At the r2SCAN level, Li$_{2}$AuSn (F$\bar{4}$3m) shows a volume of 17.0 Å³ per atom. Measurements on it find a volume of 16.68 Å³/atom (diffraction).
According to rev-vdW-DF2, GeCOF$_{6}$ (P1) has a volume of 15.3 Å³ per atom.
According to HSE06, ErBiO$_{4}$ (P2/c) (remark: 4f levels left out) has a calculated least direct gap of 2.18 eV.
At the r2SCAN level, Zr$_{3}$SeS$_{5}$ (Pnma) shows an electronic permittivity of 8.83.
At the r²SCAN+U level, TiNbO$_{4}$ (Pnc2) (remark: the magnetic order is undecided) shows a net moment of 0.17 μB per atom.
At the r2SCAN level, HfZn2In (P4/mmm) shows a bulk modulus of 106 GPa.
At the r²SCAN+U, with HSE06's ε∞ level, orthorhombic perovskite CaVO$_{3}$ shows a static permittivity of 57.9.
According to PBEsol with the gap of HSE06, with independent particles, half-Heusler ScPtSb (gap: HSE06, wavelength: 365, period: 100, width: 30, height: 150) has a film's refractive index n at 365 nm of 3.80 and a film's extinction coefficient k at 365 nm of 3.00.
According to r2SCAN, Be2AuAlO4 (P-3m1) (temperature: 300) has a lattice thermal conductivity in its best direction at 300 K by the Boltzmann equation in r2SCAN of 71.84 W/(m K), a mean lattice thermal conductivity with one isotope of each element at 300 K by the Boltzmann equation in r2SCAN of 54.53 W/(m K), a share of the heat-carrying phonons' scattering that is by four-phonon collisions at 300 K by the Boltzmann equation in r2SCAN of 5.4 %, a free path beyond which half of the heat is carried at 300 K by the Boltzmann equation in r2SCAN of 37.0 nm, a lattice thermal conductivity along a at 300 K by the Boltzmann equation in r2SCAN of 71.84 W/(m K) and a lattice thermal conductivity along b at 300 K by the Boltzmann equation in r2SCAN of 71.84 W/(m K).
At the Boltzmann equation in PET-MAD, on a structure that the potential relaxed and DFT didn't level, Ag$_{2}$CdSnTe$_{4}$ (Pc) (temperature: 300) shows a mean lattice thermal conductivity at 300 K by the Boltzmann equation in a learned potential of 1.09 W/(m K), a lattice thermal conductivity in its best direction at 300 K by the Boltzmann equation in a learned potential of 1.13 W/(m K), a lattice thermal conductivity in its worst direction at 300 K by the Boltzmann equation in a learned potential of 1.05 W/(m K), a ratio of the best direction's lattice thermal conductivity to the worst's at 300 K by the Boltzmann equation in a learned potential of 1.07, a mean lattice thermal conductivity with one isotope of each element at 300 K by the Boltzmann equation in a learned potential of 1.09 W/(m K) and a mean width of the phonons, as a share of their frequency, at 300 K by the Boltzmann equation in a learned potential of 5.77 %.
According to r²SCAN+rVV10, TiTa$_{2}$S$_{6}$ (P$\bar{3}$1m) has a bulk modulus of 47 GPa.
According to r²SCAN+U, WO$_{3}$ (P6$_{3}$) has a shear modulus of 49 GPa and a Young's modulus of 112 GPa.
According to r2SCAN, the (100) surface of LiBO$_{2}$ (Cmc2$_{1}$) has a surface energy of 0.29 J/m².
According to strained cells' stresses (r²SCAN), CdZnSb4 (P41) (temperature: 600, bands: hse06, carriers: electrons, doping: 19) has a longitudinal modulus, as AMSET was given it of 68 GPa.
According to Boltzmann equation in PET-MAD, on a structure that the potential relaxed and DFT didn't, Cs2HfTaON3 (Pbca) (temperature: 300) has a mean lattice thermal conductivity at 300 K by the Boltzmann equation in a learned potential of 1.05 W/(m K), a lattice thermal conductivity in its best direction at 300 K by the Boltzmann equation in a learned potential of 1.11 W/(m K), a lattice thermal conductivity in its worst direction at 300 K by the Boltzmann equation in a learned potential of 0.96 W/(m K), a ratio of the best direction's lattice thermal conductivity to the worst's at 300 K by the Boltzmann equation in a learned potential of 1.15, a mean lattice thermal conductivity with one isotope of each element at 300 K by the Boltzmann equation in a learned potential of 1.05 W/(m K) and a mean width of the phonons, as a share of their frequency, at 300 K by the Boltzmann equation in a learned potential of 7.04 %.
At the r²SCAN+rVV10 level, Cu2Ge3As2Te2 (Cmc21) (remark: only rough, in a semimetal) shows a ratio of the second-greatest to the greatest of the three principal plasma energies of 0.69.